formula	space group	case	functional	remark	result	measured
MgGeN₂	No. 160	+1.5% biaxial strain in the (0001) plane	mBJ	-	computed smallest direct gap 1.179 eV	MgGeN2 (Pna21): band gap 4.28 eV (film, optical transmittance)
CaMg₁₄W	No. 187	-	PET-OMAD-S (machine-learned potential)	-	volume 22 Å³ per atom	-
B2 CoAl	No. 221	-	DFT-PBE	-	density of states within about 0.2 eV of the Fermi level 0.448 states/eV per atom; mean Fermi velocity 3.079 10⁵ m/s; shear modulus (Hill average) 109.5 GPa; Young's modulus (Hill average) 272.9 GPa; elastic constant C11 279.8 GPa; elastic constant C12 129.3 GPa	Young's modulus 294 GPa (B2)
chalcopyrite CuInSe2	I-42d	-	MACE-MPA-0 (machine-learned potential)	-	volume 25 Å³ per atom	volume 24.26 Å³/atom (diffraction)
half-Heusler MgNiBi	F-43m	at 3 GPa	DFT-PBEsol	-	volume 19 Å³ per atom	-
PdIr₃Si₂	No. 164	at 3 GPa	DFT-PBEsol	-	density of states within about 0.2 eV of the Fermi level 0.614 states/eV per atom	-
TiNbS4	P-4m2	-	DFT-PBE	-	magnetic moment 0.2 μB per atom	-
BaPI	No. 9	-1.2% biaxial strain in the (100) plane	DFT (LDA)	-	computed band gap 0.2 eV	-
Sn₂SSe₃	No. 164	P-3m1 order with 12% unlike pairs	PBEsol+D3(BJ)	doubtful: it relaxed to a cell whose proportions differ from the given one's by over 8%	formation energy -0.5 eV per atom	-
Ni₃Sn₂Bi₂	No. 8	-	DFT-r2SCAN	-	density of states within about 0.2 eV of the Fermi level 0.479 states/eV per atom	-
ScMo₂Cr	No. 10	-2% biaxial strain in the (100) plane	DFT-PBE	-	density of states within about 0.2 eV of the Fermi level 1.057 states/eV per atom; mean Fermi velocity 3.522 10⁵ m/s; energy relative to the unstrained cell 9.460 meV/atom; mean in-plane stress, positive in tension -4.797 GPa	-
KLaHf₂O₆	No. 123	-	MACE-MPA-0 (machine-learned potential)	without LO-TO splitting	highest zone-center phonon 769 cm⁻¹	-
Ca₂ZnGe₃H₂	No. 6	+0.8% biaxial strain in the (100) plane	DFT-PBE	-	lattice constant a 4.748 Å; lattice constant b 4.195 Å; lattice constant c 7.253 Å; density 4.200 g/cm³; mean distance to the nearest neighbour 2.081 Å; shortest distance from Zn to its first shell of neighbours 1.750 Å	-
NaAgLu₂O₄	No. 119	-	AM05	-	formation energy -2.5 eV per atom	-
Al₆C₃P₂	No. 166	-	MACE-MPA-0 (machine-learned potential)	-	bulk modulus 124 GPa	-
GaInAsSb	No. 160	-	optB86b-vdW	-	computed band gap 0.0 eV	-
Ag₂Ge₂O₃	No. 166	at 3 GPa	PET-OMAD-S (machine-learned potential)	-	volume 14 Å³ per atom	-
BN	No. 216	-	TPSS	-	electron effective mass 0.37 electron masses	-
LaLuSi₂O₇	No. 5	-	DFT-PBEsol	-	formation energy -3.2 eV per atom	-
GeS	No. 225	-	rVV10	-	lattice constant a 5.508 Å; density 4.162 g/cm³; mean distance to the nearest neighbour 2.754 Å; shortest distance from Ge to another atom 2.754 Å	GeS (amorphous): density 3.31 g/cm³
TiIrO₄	No. 47	-1% uniaxial strain along [010]	DFT-PBE	-	density of states within about 0.4 eV of the Fermi level 0.253 states/eV per atom; energy relative to the unstrained cell 1.547 meV/atom; uniaxial stress, positive in tension -4.308 GPa	-
Cu₂InGaO₅	No. 194	-	DFT-PBE	-	density 5.978 g/cm³; mean distance to the nearest neighbour 1.989 Å; lattice constant a 3.407 Å; lattice constant c 21.64 Å; mean distance from the Cu site to its 4 nearest neighbours 2.004 Å	-
PtCuSn₂	No. 164	+1% biaxial strain in the (0001) plane	WC	-	density of states within about 0.2 eV of the Fermi level 0.392 states/eV per atom; mean Fermi velocity 9.040 10⁵ m/s; energy relative to the unstrained cell 2.156 meV/atom; mean in-plane stress, positive in tension 1.636 GPa	-
LaSH	P4/nmm	-	r2SCAN+rVV10	-	volume 18 Å³ per atom	-
VOS	No. 65	at 8 GPa	DFT-PBE	-	density of states within about 0.2 eV of the Fermi level 0.483 states/eV per atom; spin polarisation near the Fermi level 48.92 %	-
Ga₃PAsSb	No. 44	-	DFT-PBEsol	-	lowest optical phonon at the zone centre (negative if imaginary) 56.49 cm⁻¹	-
MoRuN₂	No. 156	at 10 GPa	DFT-r2SCAN	-	change in volume -3.318 %	-
BaMn₂HfO₆	No. 146	-	PET-OMat-S (machine-learned potential)	-	volume 13 Å³ per atom	-
Si₂CO₆	No. 21	-	HSE06@PBE	-	computed smallest direct gap 8.036 eV	-
β-brass (CuZn)	Pm-3m	-	PET-OMAD-S (machine-learned potential)	-	volume 12 Å³ per atom	volume 12.77 Å³/atom (diffraction)
Al2AsSb	P-4m2	-	DFT-HSE06	-	computed band gap 1.3 eV	-
LuInGa₂O₆	No. 164	-	DFT-HSE06	-	computed band gap 3.6 eV	-